Calculations on CuAg2Al (I4/mmm) with HSE06 (remark: doubtful: it relaxed to a cell whose proportions differ from the given one's by over 8%; without LO-TO splitting) yield a maximum zone-center phonon frequency (no LO-TO splitting) of 239 1/cm.

Calculations on akimotoite (MgSiO3) (R-3) (ε_[0001] = +1.5%, uniaxial) with r²SCAN (remark: without LO-TO splitting) yield a maximum zone-center phonon frequency (no LO-TO splitting) of 789 1/cm. Measurements on unstrained MgSiO3 (R-3) find a highest zone-centre phonon of 802 cm⁻¹ (powder, 293 K, Raman spectroscopy).

With PBEsol, we obtain for Zn2SnSiBiAs3 (P1) (remark: without LO-TO splitting) a maximum zone-center phonon frequency (no LO-TO splitting) of 359 1/cm.

Calculations on CdIn4P4Se (R3m) with r²SCAN (remark: without LO-TO splitting) yield a maximum zone-center phonon frequency (no LO-TO splitting) of 327 1/cm.

With PBEsol, we obtain for KNa2VO4 (I-42m) (5 GPa) (remark: without LO-TO splitting) a maximum zone-center phonon frequency (no LO-TO splitting) of 834 1/cm.

Calculations on TiCoPtGa (I-4m2) (at 2 GPa) with PBEsol (remark: without LO-TO splitting) yield a maximum zone-center phonon frequency (no LO-TO splitting) of 292 1/cm.

Calculations on Ir2RhAl3 (Cmmm) (-1% biaxial strain in the (001) plane) with HSE06 (remark: without LO-TO splitting) yield a maximum zone-center phonon frequency (no LO-TO splitting) of 381 1/cm.

With GAM, we obtain for Ga3AlAs2Sb2 (R3m) (ε_[1-100] = -1%, uniaxial) (remark: without LO-TO splitting) a maximum zone-center phonon frequency (no LO-TO splitting) of 331 1/cm.

With HSE06, we obtain for WRh7 (Fm-3m) (remark: without LO-TO splitting) a maximum zone-center phonon frequency (no LO-TO splitting) of 253 1/cm.

Calculations on PbSnSSe (P2/m) (+0.8% biaxial strain in the (010) plane) with MACE-MPA-0 (machine-learned potential) (remark: without LO-TO splitting) yield a maximum zone-center phonon frequency (no LO-TO splitting) of 196 1/cm.

Calculations on CaYIr2Ga (Imm2) (strained +1.5% in shear between [001] and [100]) with PBEsol (remark: without LO-TO splitting) yield a maximum zone-center phonon frequency (no LO-TO splitting) of 234 1/cm.

With PET-OMat-S (machine-learned potential), we obtain for MgAgAl4 (C2/m) (under biaxial strain of +2.4% in the (001) plane, other dimensions fixed) (remark: without LO-TO splitting) a maximum zone-center phonon frequency (no LO-TO splitting) of 278 1/cm.

Calculations on Cu2Bi2O2SSe (P4mm) with r2SCAN+D3(BJ) (remark: without LO-TO splitting) yield a maximum zone-center phonon frequency (no LO-TO splitting) of 439 1/cm.

Calculations on Ag2CdSnS2Se2 (Fmm2) with PET-OMAD-S (machine-learned potential) (remark: without LO-TO splitting) yield a maximum zone-center phonon frequency (no LO-TO splitting) of 307 1/cm.

With SevenNet-0 (machine-learned potential), we obtain for Nb3C (Immm) (remark: without LO-TO splitting) a maximum zone-center phonon frequency (no LO-TO splitting) of 625 1/cm.

Calculations on In7As4Sb3 (R3m) with PBEsol (remark: without LO-TO splitting) yield a maximum zone-center phonon frequency (no LO-TO splitting) of 208 1/cm.